- NaK2AlF6 [Fm-3m]: DFT-PBEsol εs 7.4
- SrIn2O4 (strontium indium oxide) [Cmcm, #63]: DFT-r2SCAN εs 16.1 [experimental value: SrIn2O4 (Pnma): static permittivity 12.3 (polycrystal, 96.5% dense, microwave dielectric measurement)]
- Rb2Se (dirubidium selenide) [Fdd2, #43], fixed Cs2Se cell: DFT-PBEsol εs 11.5
- Mg2GeO4 (magnesium orthogermanate) [P-3m1, #164]: DFT-r2SCAN εs 8.1
- CuCNS [P63mc], +5.4% shear strain between [0001] and [1-100]: DFT-PBEsol εs 5.7
- Ti2Ge5C7 [R3m], -2.4% biaxial strain in the (0001) plane: DFT-PBEsol (remark: doubtful) εs 16.5
- Bi1 Ga1 Mg2 O6 [R3, #146], -3% (10-10) biaxial strain: DFT-PBEsol εs 13.2
- two-layer pseudowollastonite (monocalcium silicate), [001] axis strained uniaxially by +2.4%: DFT-PBEsol εs 10.7 [experimental value: unstrained CaSiO3 (α, C2/c): static permittivity 6.82 (ceramic, microwave frequency)]
- Cu2 Ga1 In1 S4 [I-4, #82], fixed Cu2InGaSe4 cell: DFT-r2SCAN εs 8.7
- Al2 Cu2 S2 Se1 Te1 [P1, #1]: DFT-PBEsol (remark: doubtful) εs 10.3
- Cd1 Se1 Te4 Zn4 [Imm2, #44]: DFT-r2SCAN εs 10.5
- Ba1 H1 Mg1 Sb1 [P3m1, #156]: DFT-PBEsol εs 15.7